Calculations on orthorhombic CsHgBi (Cmcm) with DFT-HSE06 yield a theoretical band gap of 0.73 eV.

Calculations on orthorhombic K2Pd3Te4 (Fddd) with DFT-HSE06 yield a theoretical band gap of 0.86 eV.

Calculations on orthorhombic InHfTaN4 (Ima2) (start: r²SCAN) with GW (G₀W₀@r2SCAN) yield a theoretical band gap of 1.70 eV.

With an optimally tuned hybrid with spin-orbit coupling, we obtain for rhombohedral Na4HgAs2 (R-3m) a theoretical band gap of 1.54 eV.

Calculations on triclinic Nb2O2IBr3 (P1) with DFT-HSE06 yield a theoretical band gap of 1.80 eV.

With DFT-HSE06, we obtain for tetragonal Mg3Ga2Si3N8 (P-4) a theoretical band gap of 4.53 eV.

Calculations on Hf7Sn3B8 (P-6m2) with DFT-r2SCAN yield a theoretical band gap of 0.00 eV.

Calculations on In3AlAs2Te3 (Cm) with DFT-HSE06 yield a theoretical band gap of 0.62 eV.

Calculations on CaAl2O4 (Fd-3m) with DFT-HSE06 yield a theoretical band gap of 5.97 eV.

Calculations on SbAsSe3 (R3m) with DFT-HSE06 yield a theoretical band gap of 0.76 eV.

Calculations on tetragonal CsGaH4 (P42/nmc) with DFT-HSE06 yield a theoretical band gap of 5.74 eV.

Calculations on tetragonal LaSbTe (P4/nmm) with DFT-r2SCAN yield a theoretical band gap of 0.00 eV.

Calculations on trigonal BaGaO(BO3) (P3) with DFT-HSE06 yield a theoretical band gap of 5.00 eV.

With DFT-HSE06, we obtain for tetragonal LiScF4 (lithium scandium tetrafluoride) (I4/mcm) a theoretical band gap of 8.45 eV.

With DFT-HSE06, we obtain for trigonal CdTc2O8 (cadmium pertechnetate) (P-3m1) a theoretical band gap of 4.92 eV.

With DFT-HSE06, we obtain for triclinic W3O6(BO3)2 (P1) a theoretical band gap of 3.88 eV.

Calculations on monoclinic TlTeO2F (Cm) with DFT-HSE06 yield a theoretical band gap of 3.16 eV.

With DFT-HSE06, we obtain for tetragonal Bi2O3 (bismuth trioxide) (P-421c) a theoretical band gap of 2.68 eV. In experiments on it, the optical gap is 2.27 eV (from a Tauc plot for an indirect gap, at an unstated temperature, by diffuse reflectance, on a powder).

With r2SCAN+rVV10, we obtain for orthorhombic NaCdSb3 (Cmc21) a theoretical band gap of 0.00 eV.

With DFT-HSE06, we obtain for AgTi2(PO4)3 (R-3c) a theoretical band gap of 3.70 eV.

Calculations on rhombohedral Li2TaNbO6 (R3) with DFT-HSE06 yield a theoretical band gap of 5.71 eV.

Calculations on wurtzite magnesium selenide with evGW0 yield a theoretical band gap of 4.82 eV. As measured, MgSe (zinc blende, F-43m) has a band gap of 4.05 eV (300 K).

With DFT-r2SCAN, we obtain for orthorhombic YNiAl4 (Cmcm) a theoretical band gap of 0.00 eV.

Calculations on monoclinic Cd(SeCN)2 (cadmium selenocyanate) (P21/c) with DFT-HSE06 yield a theoretical band gap of 3.96 eV.